## CTiW (No. 33)
DFT (PBE) results
density of states within about 0.4 eV of the Fermi energy: 0.448 states/eV per atom

## ZrWSn2Se4S4 (C2/m), -0.75% biaxial strain in the (100) plane
DFT-LDA results
remark: doubtful: the average over energy may be far from the value at the Fermi level itself, and can even change the other way
density of states within about 0.4 eV of the Fermi energy: 0.425 states/eV per atom

## HfOs2 (P63/mmc), +1.5% uniaxial strain along [11-20], other dimensions held
DFT (PBE) results
density of states within about 0.4 eV of the Fermi energy: 0.917 states/eV per atom
strain energy: 4.969 meV/atom
uniaxial stress (+ tensile, − compressive): 6.029 GPa

## Al3C6Zr4 (No. 194), at 10 GPa
DFT (PBEsol) results
density of states within about 0.4 eV of the Fermi energy: 0.095 states/eV per atom

## rhombohedral bismuth (No. 166)
SCAN results
remark: doubtful
density of states within about 0.4 eV of the Fermi energy: 0.174 states/eV per atom

## perovskite lanthanum vanadite (No. 62), +1% biaxial strain in the (001) plane, other dimensions held
DFT (PBEsol) results
density of states within about 0.4 eV of the Fermi energy: 0.497 states/eV per atom
spin polarization P close to the Fermi level: 97.43 %
largest local magnetic moment (spin contribution): 1.731 μ_B
experiment: unstrained LaVO3 (distorted perovskite, Pnma): ordered moment 1.3 μB (for V, neutron scattering)

## Re4STe7 (No. 8)
rev-vdW-DF2 results
density of states within about 0.4 eV of the Fermi energy: 0.343 states/eV per atom

## Nb3GeO8 (P4/mmm)
vdW-DF-C09 results
remark: doubtful
density of states within about 0.4 eV of the Fermi energy: 0.379 states/eV per atom

## TiMoN2 (Cc), -0.75% biaxial strain in the (100) plane
r2SCAN meta-GGA results
density of states within about 0.4 eV of the Fermi energy: 0.397 states/eV per atom
strain energy: 2.241 meV/atom
direction-averaged in-plane stress σ_ip (positive for tension): -4.214 GPa

## Al2As3Cr6GaMg (No. 187), +1% biaxial strain in the (0001) plane
DFT-LDA results
density of states within about 0.4 eV of the Fermi energy: 0.770 states/eV per atom

## MgHgSe10 (C2/m)
WC results
density of states within about 0.4 eV of the Fermi energy: 0.231 states/eV per atom

## P2Sc3 (No. 83), -1.5% biaxial strain in the (001) plane
DFT (PBE) results
density of states within about 0.4 eV of the Fermi energy: 0.831 states/eV per atom
strain energy: 5.539 meV/atom
direction-averaged in-plane stress σ_ip (positive for tension): -3.033 GPa

## Ta2WN3 (P3)
PW91 results
density of states within about 0.4 eV of the Fermi energy: 0.392 states/eV per atom

## Mo5N8W3 (No. 12), -2% uniaxial strain along [001]
r2SCAN meta-GGA results
remark: doubtful: the cell may not be fully relaxed
density of states within about 0.4 eV of the Fermi energy: 0.441 states/eV per atom
strain energy: 5.896 meV/atom
uniaxial stress (+ tensile, − compressive): -9.300 GPa

## Cu2SnS3 (Cm), Cm order
RPBE results
density of states within about 0.4 eV of the Fermi energy: 0.372 states/eV per atom

## Ag2AsClTl2 (No. 31), +2% uniaxial strain along [001]
DFT (PBE) results
density of states within about 0.4 eV of the Fermi energy: 0.130 states/eV per atom
strain energy: 0.020 meV/atom
uniaxial stress (+ tensile, − compressive): 0.210 GPa